Computed values

According to PBE, cubic Li$_{3}$Sb (-1.6% uniaxial strain along [110]) has a hole eff. mass (directional harmonic avg.) of 0.280 m_0.
According to PBE, the niobium carbide NbC [P6$_{3}$/mmc, #194] (on the lattice of NbN) (remark: doubtful) has an average Fermi velocity of 4.299 10⁵ m/s.
According to SCAN, the Ag-Cu-Al compound AgCuAl [F-43m, #216] (on the lattice of RuCuAl) has a mean density of states in a window of roughly ±0.2 eV centred on E$_{F}$ of 0.338 states/eV per atom and an average Fermi velocity of 12.63 10⁵ m/s.
According to PBEsol, the potassium vanadium fluoride KVF$_{3}$ [Pm-3m, #221] (on the lattice of KMgF3) (remark: without LO-TO splitting) has a highest Γ-point phonon frequency of 583 cm-1.
At the PBE level, HfVNbN3 [I4mm] (on the lattice of HfTiNbN3) shows a mean density of states in a window of roughly ±0.2 eV centred on E$_{F}$ of 0.555 states/eV per atom.
According to PET-MAD-S 1.6 (machine-learned potential), the zirconium hafnium carbide ZrHf$_{3}$C$_{4}$ [Pmmm, #47] has a formation energy from the elements of -1.1 eV/atom.
At the r2SCAN level, rutile O$_{2}$Sn [P4$_{2}$/mnm, #136] (-1.6% biaxial strain in the (001) plane) shows a volume of 12 A^3/atom. In the lab, unstrained O2Sn (P42/mnm) shows a volume of 11.97 Å³/atom (diffraction).
At the PBEsol level, Al$_{2}$AsInN$_{2}$ [I-4m2, #119] (remark: without LO-TO splitting) shows a highest Γ-point phonon frequency of 559 cm-1.
At the PBEsol level, β-brass (CuZn) [Pm-3m] shows a mean density of states in a window of roughly ±0.2 eV centred on E$_{F}$ of 0.244 states/eV per atom, an average Fermi velocity of 13.49 10⁵ m/s, a Hill shear modulus of 38.07 GPa, a Young's modulus (Voigt–Reuss–Hill average) of 104.7 GPa, a single-crystal elastic constant C11 of 148.0 GPa and a single-crystal elastic constant C12 of 136.2 GPa. Experimentally, CuZn (Pm-3m) has a shear modulus of 36.9 GPa (298 K, Hill average of single-crystal elastic constants, ultrasonic), a C11 of 127.9 GPa (beta-brass, single crystal, 298 K, ultrasonic pulsing) and a C12 of 109.7 GPa (experiment). Experimentally, CuZn (bcc) has a Young's modulus of 98.067 GPa (polycrystal).
At the GW (G0W0@PBE) level, B2AsSb [P-4m2] shows a computed energy band gap of 1.3 eV.
According to PBE, InSb [Pm-3m, #221] (on the lattice of RhIn) has an average Fermi velocity of 16.54 10⁵ m/s.
At the r2SCAN level, the Mg-Cd compound Mg$_{2}$Cd [Fm-3m, #225] (on the lattice of Mg2Sn) shows a mean density of states in a window of roughly ±0.2 eV centred on E$_{F}$ of 0.479 states/eV per atom, an average Fermi velocity of 9.721 10⁵ m/s, a direction-averaged ω$_{p}$ of 7.161 eV and a bulk resistivity × MFP, directional mean of 10.30 10⁻¹⁶ Ω m².